Calculated properties

When RhCo3Ni2Pt6 (I4/mmm) is calculated with PBEsol, the mean atomic volume is 13 Å³ per atom.
We ran PET-MAD-S 1.6 (machine-learned potential) on HfCuGa2 (Cmcm) and found that its mean atomic volume is 16 Å³ per atom.
We ran PBEsol on Nb5Ag (Cmmm) (uniaxially strained by -0.8% along [001]) and found that its mean atomic volume is 17 Å³ per atom.
When C5H5Br2N (Pca2_1) (under 6 GPa pressure) is calculated with r2SCAN+D3(BJ), the mean atomic volume is 10 Å³ per atom. In experiments on C5H5Br2N (Pca21) at ambient pressure, the volume is 13.58 Å³/atom (297 K, diffraction).
When Ca2Ti2As2OCl2 (I4/mmm) (-1.5% biaxial strain in the (001) plane) is calculated with PBEsol, the mean atomic volume is 18 Å³ per atom.
We ran LDA on CsScS2 (P6_3/mmc) and found that its mean atomic volume is 24 Å³ per atom.
We ran SevenNet-l3i5 (machine-learned potential) on Mn4FePt3 (Pmmm) (remark: doubtful: it relaxed to a cell whose proportions differ from the given one's by over 8%) and found that its mean atomic volume is 14 Å³ per atom.
We ran rev-vdW-DF2 on Ge2MnTe4 (R-3m) and found that its mean atomic volume is 27 Å³ per atom.